AsB₂N (P4̄m2)
functional: r2SCAN
atomic volume: 9.6 Å³ per atom

BaMg₄ (I4/mmm)
functional: PBEsol
atomic volume: 31.0 Å³ per atom

B2 PdCu (Pm-3m)
functional: PBEsol
atomic volume: 13.0 Å³ per atom
measured: volume 13.34 Å³/atom (diffraction)

AgY (Pm3̄m)
functional: LAK
atomic volume: 25.5 Å³ per atom
measured: volume 23.70 Å³/atom (diffraction)

CsN2 (I4/mmm)
functional: revPBE
atomic volume: 27.7 Å³ per atom

cubic cadmium telluride
functional: Stillinger-Weber (force field)
atomic volume: 34.4 Å³ per atom
measured: volume 34.01 Å³/atom (diffraction)

ordered In₀.₅Al₀.₅P (P4̄m2), +0.8% biaxial strain in the (100) plane
functional: PET-OMat-S (machine-learned potential)
atomic volume: 23.7 Å³ per atom

LaYO3 (P3m1)
functional: PET-OMAD-S (machine-learned potential)
atomic volume: 14.9 Å³ per atom

platinum (Fm3̄m), at 10 GPa
functional: WC
atomic volume: 14.6 Å³ per atom
measured: Pt (Fm-3m) at ambient pressure: volume 15.09 Å³/atom (diffraction)

cubic BAs (F-43m), at 3 GPa
functional: PBEsol
atomic volume: 13.4 Å³ per atom
measured: BAs (F-43m) at ambient pressure: volume 13.63 Å³/atom (diffraction)

elemental silver (Fm3̄m)
functional: LDA
atomic volume: 16.0 Å³ per atom
measured: volume 17.06 Å³/atom (diffraction)

In₃Pd₂ (P3̄m1)
functional: LDA
atomic volume: 19.0 Å³ per atom